DFT results

* rock-salt CaS (space group Fm-3m), +2% uniaxial strain along [001]: WC calculated bandgap 2.4 eV; vs experiment: unstrained CaS (NaCl type, Fm-3m): band gap = 4.43 eV (single crystal, 2 K, indirect, X conduction band to Γ valence band)
* ordered Sn0.5Si0.5O2 (space group Cmmm, #65), Pm order with 67% unlike pairs: HSE06 hybrid DFT calculated bandgap 4.0 eV
* hexagonal CdSe: PBE+D3(BJ) calculated bandgap 0.6 eV; vs experiment: band gap = 1.74 eV (300 K)
* Na2HgI4 (space group I-4, #82), +1% biaxial strain in the (001) plane: r2SCAN meta-GGA calculated bandgap 2.6 eV
* HfGeSi (space group Fdd2, #43): DFT-LDA calculated bandgap 0.0 eV
* BiPd (space group P6_3/mmc, #194), +2.4% uniaxial strain along [1-100], other dimensions held: RPBE calculated bandgap 0.0 eV; vs experiment: unstrained BiPd (orthorhombic, Cmc21): band gap = 0 eV (a metal, no gap)
* Ag2NiSn (space group Pmn21): DFT (PBE) calculated bandgap 0.0 eV
* ordered Sc0.25In0.75N (space group P3m1, #156): HSE06 hybrid DFT calculated bandgap 1.6 eV
* tetragonal PbTiO3: GW (G0W0 from PBE) calculated bandgap 3.8 eV
* As2Sb2SeS3Te2, two-dimensional structure: DFT (PBEsol) calculated bandgap 1.0 eV
* W4N3 (space group I4/mmm, #139), at 4 GPa: DFT (PBEsol) calculated bandgap 0.0 eV
* ordered Sn0.125Si0.375Ge0.5 (space group Cm, #8), +1.5% biaxial strain in the (100) plane, other dimensions held: GFN1-xTB (tight binding) calculated bandgap 0.0 eV
* MgSnSi2O7 (space group C2, #5), on the lattice of CdSnSi2O7: PBE0 calculated bandgap 5.3 eV
* MgZn4SeTe4 (space group Imm2), +1.2% uniaxial strain along [001]: DFT (PBE) calculated bandgap 1.1 eV
* Pb2TiSnO6 (space group P4/mmm, #123), on the lattice of Ca2TiSnO6: r2SCAN meta-GGA calculated bandgap 2.2 eV
* Ca2Mg4AsBi3 (space group Cm, #8), +2.4% uniaxial strain along [001], other dimensions held: DFT (PBE) calculated bandgap 0.3 eV
* CsPbBr3 (space group Amm2, #38): RPBE calculated bandgap 1.8 eV
* Na2TaNbO6 (space group Fm-3m): PBE0@PBE calculated bandgap 4.5 eV
* In2GaPAs2 (space group Cm, #8), -1% biaxial strain in the (001) plane: HSE06+D4 calculated bandgap 1.0 eV
* AlGaO3 (space group Pnma, #62): HSE03 calculated bandgap 4.3 eV; vs experiment: AlGaO3 (alloy, R-3c): band gap = 6.45 eV (film, XPS energy-loss onset)
* cubic LiI: GW (G0W0 from PBE) calculated bandgap 6.1 eV; vs experiment: band gap = 5.9 eV
* SnO2 (space group P3_221, #154): GW (G0W0 from PBE) calculated bandgap 3.2 eV; vs experiment: SnO2 (phase not stated): band gap = 3.6 eV (macroscopic bulk)
* PbO, two-dimensional structure, +2% uniaxial strain along a shortest lattice vector: HSE06 hybrid DFT calculated bandgap 3.5 eV
* MnPdTe2 (space group P-3m1, #164), -1% uniaxial strain along [0001]: DFT (PBE) calculated bandgap 0.0 eV